Simulation summary

* GaBN2 (Pmm2, no. 25): r2SCAN+rVV10 a 2.776 Å, b-axis lattice constant 6.335 Å, lattice constant c 5.060 Å, ρ_calc 4.052 g/cm3, mean nearest-neighbor separation 1.541 Å
* Cs2LiBiBr6 (P4/mmm, no. 123): SevenNet-0 (machine-learned potential) elastic stiffness coefficient c44 4.99 GPa, Poisson's ratio (Voigt–Reuss–Hill average) 0.331, longitudinal wave velocity of the polycrystalline aggregate 2.560 km s⁻¹, S-wave velocity of the polycrystalline material 1.288 km s⁻¹, ΘD (elastic) 127.4 K
* Al2Cu (P4/mmm, no. 123): MACE-MPA-0 (machine-learned potential) total energy with respect to the I4/mcm structure 133.8 meV/atom
* PdMn (P4/mmm, no. 123), fixed NiMn cell: r2SCAN+rVV10 (remark: doubtful) mean Fermi speed 5.765 10⁵ m/s
* ordered In0.75Ga0.25P (P-4m2, no. 115), ε_biax = +0.8% in the (001) plane: GGA-PBE volume per atom 25.2 Å³ per atom
* trigonal tellurium: PBEsol+D3 (remark: without LO-TO splitting) highest optical phonon frequency at Γ 132 1/cm; vs measured: highest zone-centre phonon 141 cm⁻¹ (Raman at room temperature)
* LaSbSc2O6 (R32), at 8 GPa: PET-MAD-S 1.6 (machine-learned potential) volume per atom 12.4 Å³ per atom
* spinel Lu2CdSe4, +1.5% biaxial (110) strain at constant perpendicular cell length: GGA-PBE hole effective mass mh* harmonically averaged over directions 0.279 m_e, strain energy 4.923 meV/atom, mean in-plane stress (negative in compression) 1.723 GPa
* Co5Pd3Si2Ge2 (Pmm2, no. 25), at 1.5 gigapascals: GGA-PBE volume per atom 12.5 Å³ per atom
* 10H-zinc sulfide, +1.6% biaxial (0001) strain at constant perpendicular cell length: r2SCAN meta-GGA calculated minimum direct energy gap 2.545 eV; vs measured: unstrained ZnS (sphalerite, F-43m): band gap 3.6 eV
* Sc2YN3 (I4/mmm), on the lattice of Sc2InN3: GGA-PBE density of states within about 0.2 eV of the Fermi energy 0.024 states/eV per atom
* TiMoC (P3m1, no. 156): GGA-PBE volume per atom 12.6 Å³ per atom
* ScPb2BiO6 (Fm-3m, no. 225): GGA-PBE (remark: doubtful) hole effective mass mh* harmonically averaged over directions 1.626 m_e
* SnSb2Te4 (R-3m): SCAN (remark: doubtful: it includes the strain energy of another functional's geometry) formation energy -0.13 eV/atom; vs measured: formation enthalpy -140.4 kJ/mol (298 K, EMF)
* D024 HfPt3: GGA-PBEsol volume per atom 15.8 Å³ per atom; vs measured: volume 15.83 Å³/atom (diffraction)
* GaAl2P3 (Cmc21, no. 36), Cmc21 chemical order, 33% hetero-pairs: HSE06@PBE calculated minimum direct energy gap 2.549 eV
* CaSn2Sb2 (I4/mmm, no. 139), at 4 gigapascals: GGA-PBEsol density of states within about 0.2 eV of the Fermi energy 0.461 states/eV per atom
* SrAl2HfO6 (P4/mmm, no. 123): SevenNet-l3i5 (machine-learned potential) isotropic shear modulus μ (Hill approximation) 115.2 GPa, modulus of elasticity (Hill average) 286.9 GPa, elastic stiffness coefficient c11 311.6 GPa, elastic stiffness coefficient c12 146.5 GPa, elastic stiffness coefficient c13 106.2 GPa, elastic stiffness coefficient c33 352.0 GPa
* InGaAlP3 (Cm, no. 8), at 2 gigapascals: HSE06@PBE calculated minimum direct energy gap 2.404 eV
* ordered In0.5Al0.5Sb (R3m, no. 160): GGA-PBE (remark: without LO-TO splitting) highest optical phonon frequency at Γ 298 1/cm
* hafnium germanate (P-4m2, no. 115): GW (G0W0 from PBE) calculated band gap 2.11 eV
* MnPtSb (F-43m): GGA-PBE formation energy -0.36 eV/atom
* Pr2MgSnO6 (P4/mmm), at 10 GPa: GGA-PBEsol a 3.879 Å, lattice constant c 7.793 Å, ρ_calc 7.375 g/cm3, mean nearest-neighbor separation 2.058 Å, minimum first-shell coordination distance d_min of Pr 2.564 Å, first-shell Pr bond distance (max.) 2.947 Å
* Na2Cu2TeO6 (C2/m, no. 12), uniaxial strain ∥ [001]: +1%: GGA-PBEsol largest on-site spin moment 0.543 μB, strain energy 0.358 meV/atom, uniaxial tensile stress (negative in compression) 0.952 GPa
* GeScSbS4 (I-4m2, no. 119): PET-OMAD-S (machine-learned potential) formation energy -0.79 eV/atom
* HfSnSe2Te2, sheet, +2% uniaxial strain in its plane, at right angles to a shortest lattice vector: PET-OMat-S (machine-learned potential) strain energy 1.097 meV/atom, σ2D (uniaxial, tensile positive) 0.282 N/m
* PtNiCu (P3m1, no. 156): MACE-MPA-0 (machine-learned potential) volume per atom 13.1 Å³ per atom
* Hf3Pd2Si3 (Cmcm, no. 63), fixed Hf3Ni2Si3 cell: GGA-PBE mean nearest-neighbor separation 2.461 Å, avg. NN distance at the Pd site (4 neighbors) 2.393 Å
* W2ZrS6 (P3m1, no. 156), -1.5% biaxial (0001) strain at constant perpendicular cell length: PBE+D3(BJ) (remark: doubtful) density of states within about 0.2 eV of the Fermi energy 0.135 states/eV per atom
* BeO (P42/mnm), +2% biaxial strain in the (001) plane: GGA-PBE frequency of the lowest Γ-point optical mode (negative values denote imaginary frequencies) 195.8 1/cm, mean high-frequency relative permittivity 3.024; vs measured: unstrained BeO (wurtzite, P63mc): electronic permittivity 3
* Ag2PdSn (P3m1, no. 156): r2SCAN meta-GGA volume per atom 18.6 Å³ per atom
* InGaSe2 (R3m): HSE06@PBE calculated minimum direct energy gap 0.778 eV